Calculated properties

Mg2MnGaAl2 [C2/m] by DFT (PBE) -> formation energy -0.14 eV per atom
SrHfO3 [Pm-3m], on the lattice of SrRuO3 by PET-OMat-S (machine-learned potential) -> longitudinal speed of sound in a polycrystal 7.267 km/s, transverse speed of sound in a polycrystal 3.882 km/s, elastic Debye temperature 556.1 K [lab value: unstrained SrHfO3 (orthorhombic perovskite, Pnma): longitudinal speed of sound = 6118 m/s (ceramic, 298 K, 91% dense, ultrasonic pulse-echo), transverse speed of sound = 3531 m/s (ceramic, 298 K, 91% dense, ultrasonic pulse-echo), Debye temperature = 490 K (ceramic, from elastic constants, 91% dense, ultrasonic pulse-echo)]
Cd4ZnSeS4 [Cm], -2.4% uniaxial strain along [010] by DFT (PBEsol) -> lattice constant a 13.56 Å, lattice constant b 3.969 Å, lattice constant c 10.08 Å, density 5.034 g/cm³, mean distance to the nearest neighbour 2.449 Å, shortest distance from Se to its first shell of neighbours 2.598 Å
Co9Rh [Amm2] by PET-OMat-S (machine-learned potential) (remark: without LO-TO splitting) -> highest zone-center phonon frequency 260 cm⁻¹
CrMnO4 [Cmmm], -1.5% uniaxial strain parallel to [100] by PET-OMat-S (machine-learned potential) -> volume 9.7 Å³ per atom [lab value: unstrained CrMnO4 (Cmcm): volume = 12.84 Å³/atom (298 K, diffraction)]
MoSSe, sheet by DFT (LDA) (remark: doubtful) -> electron affinity 4.46 eV
TiVO3 [R-3], +2% biaxial strain parallel to (11-20) by WC -> largest spin moment on one atom 1.849 μB
Nb4VSe8 [P63/mmc], at 8 GPa by DFT (r2SCAN) -> density of states within about 0.4 eV of the Fermi level 0.327 states/eV per atom, spin polarisation near the Fermi level 17.47 %, largest spin moment on one atom 1.712 μB